Computed values

ZrFeAl4 (P4/mmm) / DFT (r2SCAN) / volume: 15.7 Å³ per atom
Ni2PtO4 (Cmmm) / hybrid DFT (HSE06) / volume: 10.9 Å³ per atom
Gd3Y13O23 (P1) / DFT (r2SCAN) / volume: 15.5 Å³ per atom
ScPt2Ga4 (R-3m) / DFT (PBEsol) / volume: 16.4 Å³ per atom
YMn3Co2 (Cmmm) / DFT (r2SCAN) / volume: 15.5 Å³ per atom
Bi (R-3) / r2SCAN+rVV10 / volume: 37.0 Å³ per atom; vs experiment: Bi (R-3m): volume 35.07 Å³/atom (78 K, diffraction)
SrMn(CO3)2 (P-1) / r2SCAN+U / volume: 12.0 Å³ per atom
Cu2HgRuSe4 (P2_1/c) / r2SCAN+rVV10 / volume: 19.8 Å³ per atom
vanadium dioxide fluoride (P1) / r2SCANh / volume: 11.5 Å³ per atom
Pt2MoO7 (C2) / DFT (r2SCAN) / volume: 11.0 Å³ per atom
molybdenum(II) oxide (P-4m2) / r2SCAN+U / volume: 12.7 Å³ per atom
LiVPO4 (Pnma) / r2SCAN+U / volume: 10.4 Å³ per atom
Zr2Zn2Sn (P4/m) / DFT (r2SCAN) / volume: 19.3 Å³ per atom
NiAlO2 (C222) / r2SCAN+U / volume: 12.2 Å³ per atom
Fe5GeSi4 (R-3m) / DFT (r2SCAN) / volume: 10.6 Å³ per atom
YBe[BO3(OH)](OH) (P2_1) / r2SCAN+rVV10 / volume: 8.2 Å³ per atom